First-principles data

| crystal | symmetry | system | method | remark | result | experiment |
|---|---|---|---|---|---|---|
| hexagonal SnCu3 | P63/mmc | +2.4% biaxial strain in the (11-20) plane | LDA | - | volume 13.8 Å^3/atom | unstrained SnCu3 (Cmcm): volume 14.29 Å³/atom (293 K, diffraction) |
| tetragonal InPd3Mg4 | P4/mmm | -1.2% uniaxial strain along [001] | HLE17 | - | average DOS within approximately ±0.2 eV of the Fermi level 0.318 states/eV per atom | - |
| Y6WO12 | R-3 | -1% uniaxial strain along [0001] | PBEsol | doubtful | harmonic mean of the directional hole effective masses 2.107 m₀ | - |
| tetragonal Cu9Mn2Sb | P4/mmm | at 3 GPa | PBEsol | - | length of lattice vector a 3.739 Å; unit-cell edge length c 10.71 Å; density 8.910 g/cm3; average nearest-neighbor distance ⟨dNN⟩ 2.545 Å; shortest Mn–X distance (X in the first shell) 2.521 Å; maximum distance from Mn to its first-shell neighbors 2.644 Å | - |
| tetragonal Cu2Co2Ti3 | I4/mmm | - | MACE-MPA-0 (machine-learned potential) | - | arithmetic mean of the Voigt and Reuss shear moduli 58.13 GPa; Young's modulus E in the Hill approximation 154.9 GPa; single-crystal elastic constant C11 209.0 GPa; single-crystal elastic constant C12 145.2 GPa; single-crystal elastic constant C13 128.1 GPa; single-crystal elastic constant C33 175.8 GPa | - |
| NbPt4Se8Te2 | P3m1 | at 0.5 GPa | LDA | - | average DOS within approximately ±0.4 eV of the Fermi level 0.363 states/eV per atom | - |
| KClF6 | R-3m | +1.6% biaxial strain in the (11-20) plane | HSE06 | - | strain perpendicular to the (11-20) plane -0.983 % | - |
| Ba3FeSn2O9 | P-3m1 | at 5 GPa | MS1 | - | net magnetization 0.27 μB per atom | - |
| orthorhombic CTe2 | Pbcn | +2.4% biaxial strain in the (001) plane, other dimensions held | PET-OMAD-S+D3(BJ) (machine-learned potential) | - | direction-averaged in-plane stress σip (positive for tension) 0.637 GPa | - |
| orthorhombic Mn2InYO7 | Imma | - | r²SCAN | - | E_f -2.45 eV atom⁻¹ | - |
| Si3Ru2C2N3 | R3m | at 16 GPa | PET-OMat-S (machine-learned potential) | - | volume 8.6 Å^3/atom | - |
| rhombohedral CaS2C2O6Cl6 | R-3 | - | rev-vdW-DF2 | - | computed minimum direct band gap 4.695 eV | - |